First-principles data

## CaCrF₆ (space group No. 166), with the lattice vectors of SrCrF₆
DFT-LDA results
net moment: 0.2 μB/atom

## MnReAl₁₀ (space group No. 44)
DFT (r2SCAN) results
highest zone-centre vibration of the computed cell: 450.8 cm⁻¹
energy of mixing from MnAl5 and ReAl5 in the P-62m structure: 4.270 meV/atom

## Y2Fe4Si3Ge (space group Amm2)
PET-OMat-S (machine-learned potential) results
remark: without LO-TO splitting
top optical phonon: 415 cm-1

## A15 V₃Pt (space group No. 223), +0.75% [110] uniaxial strain
r2SCAN+SOC results
volume: 14 Å³/atom
experiment: unstrained V3Pt (Pm-3n): volume = 13.95 Å³/atom (diffraction)

## Sr3SSe2 (space group P-3m1)
DFT (PBEsol) results
lowest optical phonon at the zone centre (negative if imaginary): 80.42 cm⁻¹
mean electronic relative permittivity: 5.241
mean linear thermal expansion coefficient at 300 K: 13.99 10⁻⁶/K
thermal expansion coefficient across the c axis at 300 K: 14.03 10⁻⁶/K
thermal expansion coefficient along the c axis at 300 K: 13.91 10⁻⁶/K
mean Grüneisen parameter at 300 K: 1.443

## MgAgSb (magnesium silver antimonide) (space group No. 216)
DFT (r2SCAN) results
electron-phonon coupling constant λ: 0.183
electrons' mean free path at 300 K: 16.07 nm

## ordered Mg₀.₅Zn₀.₅O (space group No. 187), (101̄0)-plane biaxial strain: +3%, cell clamped out of plane
DD-RSH-CAM results
theoretical smallest direct gap: 4.958 eV
experiment: Mg0.5Zn0.5O (alloy, P63mc): band gap = 4.5 eV (film)

## RbKCd₂As₂ (space group No. 99)
mTASK results
remark: doubtful
hole mass (harmonic mean over directions): 0.568 m_e

## SrTa₂O₆ (strontium metatantalate) (space group No. 123)
MACE-MPA-0 (machine-learned potential) results
volume: 14 Å³/atom
experiment: SrTa2O6 (Pnma): volume = 13.12 Å³/atom (diffraction)

## Ag₂Al₂SSe₃ (space group No. 5)
DFT (PBEsol) results
lowest optical phonon at the zone centre (negative if imaginary): 23.48 cm⁻¹

## KLaTi2O6 (space group P4/mmm)
mBEEF results
volume: 12 Å³/atom

## BaPdInAl (space group No. 160)
HSEsol+SOC results
density of states within about 0.2 eV of the Fermi level: 0.709 states/eV per atom
mean Fermi velocity: 4.436 10⁵ m/s

## VNbWC3 (space group I4mm)
PET-MAD-S 1.6 (machine-learned potential) results
remark: without LO-TO splitting
top optical phonon: 719 cm-1

## AlBP₂ (space group No. 160), at 3 GPa
N12-SX results
theoretical band gap: 1.3 eV

## La₂Al₂O₂Se₃S (space group No. 26)
HISS results
transverse speed of sound in a polycrystal: 2.855 km/s
elastic Debye temperature: 352.2 K

## HfTeSe (space group No. 12), (100) biaxial strain, ε = -1.5%
r2SCAN+D3(BJ) results
volume: 28 Å³/atom